Computed values

Compound  Symmetry  System  observed  Method  Remark  Result
ScCl₃ (scandium(III) chloride)  No. 148  freestanding sheet, 3-layer  -  vdW-DF-C09  -  effective mass of electrons 2.30 m_e
ThAgPO  -  (100) film, about 8 Å thick (on the ordered crystal's own axes), with Hf for the outermost Th  -  LDA  -  CBM depth below vacuum 4.1 eV
SnPbSSe  -  freestanding sheet  -  WC  -  CBM depth below vacuum 3.2 eV
InBNSb  No. 156  point defect Si_{Sb}, 1 in every 9, with -1.2% equibiaxial strain parallel to (0001) in the ordered crystal's frame  -  r2SCAN  -  near-Fermi-level density of states (DOS, window half-width ≈ 0.4 eV) 0.118 states/eV per atom
MnSe₂O₆  No. 14  -  -  PBEsol  -  largest atomic spin magnetic moment 2.673 μ_B
Cr2CoAl  F-43m  (110) surface, 6.1 Å film  -  PBE  doubtful  work function Φ 4.7 eV
WSSe  P-6m2  As substituting for Se, 1 in 8  WSSe (P3m1): optical gap 1.84 eV (film, 1 layer, photoluminescence band centre)  r2SCAN+D3(BJ)  -  calculated largest energy gap near the Fermi level 0.650 eV; calculated energy of the lowest unoccupied state relative to the highest occupied state 0.000 eV
ordered In₀.₂₅Al₀.₇₅Sb  No. 38  point defect Sb_{Al}[0] (site 2 of 2), 32-site supercell, all Δμ = 0 relative to the elemental phases  -  PET-OMat-S (machine-learned potential)  -  ΔEf 1.3 eV
KNbO3  Pm  Re substituting for Nb, under +2.25% of biaxial strain in the (001) plane, 1 in 6  -  LDA  doubtful  lattice parameter a 3.878 Å; ⟨d⟩ from the doped site to its 6 NNs 1.922 Å
MoSeTe  No. 164  freestanding sheet, 4-layer  -  PBE+D3(BJ)  -  calculated bandgap 0.4 eV
TaN  P-62m  (10-10) surface, 15.1 Å film  TaN (phase not stated): work function 4.3 eV (film, approximate, gate metal)  PBEsol  -  work function Φ 3.9 eV
WCrGe₂Si₂  No. 38  -  -  r2SCAN  -  V/N 14 A^3/atom
ordered Hf₀.₅Ti₀.₅H₂  No. 166  (112̄0) face, film 4.9 angstroms in thickness  -  PBE  -  near-Fermi-level density of states (DOS, window half-width ≈ 0.2 eV) 0.513 states/eV per atom
GeBi2Te4  R-3m  sheet, 2 layers  -  HSE06  -  CBM depth below vacuum 4.2 eV
Th2S3-type Ti2O3  Pnma  (001) surface, 8.2 Å film  Ti2O3 (R-3c): work function 3.9 eV (single crystal, (10-12) face, UHV cleaved)  PBEsol  -  work function Φ 3.8 eV
Al₃BN₄  -  freestanding sheet  -  PBEsol  -  ionization potential (IP) 5.4 eV